DFT-HSE06 predicts that SrSiN$_2$ in I$\bar{4}$2d has a calculated lowest direct bandgap of 4.79 eV and a calculated band gap with SOC of 4.61 eV. Experimentally, SrSiN2 (P21/c) has a band gap of 4.2 eV (powder, diffuse reflectance). DFT-HSE06 predicts that RaCd$_2$As$_2$ in Pnma has a calculated VBM–CBM gap of 0.51 eV. DFT-r2SCAN gives ordered Rb$_{0.5}$Na$_{0.5}$HoO$_2$ in P$\bar{6}$m2 an atomic volume of 15.3 Å^3/atom. DFT-r2SCAN gives the (100) surface of manganese aluminum in C2/m a specific surface energy of 1.36 J m-2. DFT-HSE06 predicts that SmInS$_2$ in R$\bar{3}$m (remark: 4f levels left out) has a calculated lowest direct bandgap of 2.55 eV. r²SCAN+U gives Ba$_2$CuIrO$_6$ in I4/m a net magnetic moment μ of 0.00 μB/atom. r²SCAN with the RPA's correction predicts that Pt$_5$AlSi in P4/mmm has a mean formation energy of a set of vacancies (RPA-corrected) of 1.42 eV. DFT-r2SCAN predicts that MoRu3 in P63/mmc has a ΔH$_f$ of -0.05 eV atom⁻¹. DFT-r2SCAN predicts that TlBa$_2$InO$_5$ in Ima2 has a ΔH$_f$ of -2.06 eV atom⁻¹. r²SCAN+U predicts that Ni$_5$O$_6$ in C2/m (remark: the magnetic order is undecided) has a max. atomic moment of 1.66 μ_B, a saturation magnetisation μ_0M_s of 0.22 T and a ferromagnetic stabilization energy relative to the lowest competing magnetic order of -46 meV per magnetic atom. DFT-r2SCAN predicts that LiCu$_2$O$_4$ in Fd$\bar{3}$m has an atomic volume of 9.7 Å^3/atom. DFT-r2SCAN predicts that Sc$_{10}$RuRhPd$_6$CuHg in P4/nmm has a net magnetic moment μ of 0.04 μB/atom. DFT-r2SCAN predicts that La2MgSiO6 in R-3 has an atomic volume of 11.1 Å^3/atom. DFT-r2SCAN predicts that baddeleyite-type TiO2 in P21/c has a shear modulus of 99 GPa and a Young's modulus E of 251 GPa. As measured, TiO2 (rutile, P42/mnm) has a shear modulus of 112.4 GPa (298 K, isotropic average) and a Young's modulus of 293 GPa. DFT-r2SCAN predicts that TiCoRuGa in F$\bar{4}$3m has an atomic volume of 13.0 Å^3/atom. DFT-r2SCAN gives the (11$\bar{2}$1) surface of LaRu$_3$B$_2$ in P6/mmm an electron work function of 3.44 eV. DFT-r2SCAN gives the (10$\bar{1}$0) surface of Sc$_2$ZrRe$_3$Os$_2$ in R$\bar{3}$m a specific surface energy of 2.68 J m-2. DFT-r2SCAN predicts that La8Gd8Al16O47 in Pm has a K$_0$ of 191 GPa. DFT-r2SCAN gives the (310) surface of Fe$_2$SiN$_3$ in Cmc2$_1$ a specific surface energy of 1.64 J m-2. DFT-r2SCAN predicts that In2(CN2)3 in R-3c has a net magnetic moment μ of 0.00 μB/atom. DFT-r2SCAN predicts that L12 Ni$_3$Pt has a max. atomic moment of 0.90 μ_B, a saturation magnetisation μ_0M_s of 0.70 T, an absolute spin polarisation at the Fermi level of 76 % and a ferromagnetic stabilization energy relative to the lowest competing magnetic order of 82 meV per magnetic atom. Experiment gives it a saturation moment per atom of 0.415 μB (Cu3Au type, 0 K, ordered state). DFT-r2SCAN predicts that TlLuZr$_2$O$_6$ in R$\bar{3}$ has a ΔH$_f$ of -3.16 eV atom⁻¹. DFT-r2SCAN predicts that a neutral zirconium monovacancy (VZr) in Zr$_2$RhB$_5$ in R$\bar{3}$m has a change in total supercell magnetisation on introducing a vacancy of 0.00 μ_B. r²SCAN+rVV10 predicts that Cs8Na2In2OS7 in P1 has an energy gain upon hole self-trapping of 0.46 eV and a hole polaron level depth (ε$_{pol}$ − E$_{VBM}$) of 1.26 eV. DFT-r2SCAN predicts that MgAs2O4 in P42/mbc has a net magnetic moment μ of 0.00 μB/atom. DFT-r2SCAN gives Ba$_5$Bi$_2$O$_9$Cl$_2$ in P6$_3$/mmc an atomic volume of 22.5 Å^3/atom. r²SCAN+rVV10 predicts that Rb$_4$NaCuO$_3$ in C2/m has a density of 3.66 g/cm³, an E$_{compound}$ − E$_{competing}$ phases of 63 meV atom⁻¹ and a cohesive energy (E$_{coh}$) of 3.05 eV atom⁻¹. r²SCANh predicts that KBaCeTaO$_6$ in F$\bar{4}$3m has a net magnetic moment μ of 0.00 μB/atom. DFT-r2SCAN predicts that Ta$_3$C$_2$S$_2$ in P$\bar{3}$m1 has a shear modulus of 51 GPa and a Young's modulus E of 125 GPa. DFT-r2SCAN predicts that ScTiO in P4/nmm has a K$_0$ of 149 GPa. DFT-r2SCAN gives interstitial H in HfZr2TaC2N2 in Cmmm a net spin moment change of the simulation cell after inserting one hydrogen atom of 0.00 μ_B. r²SCAN+U predicts that Sc2WO6 in P312 has a net magnetic moment μ of 0.00 μB/atom.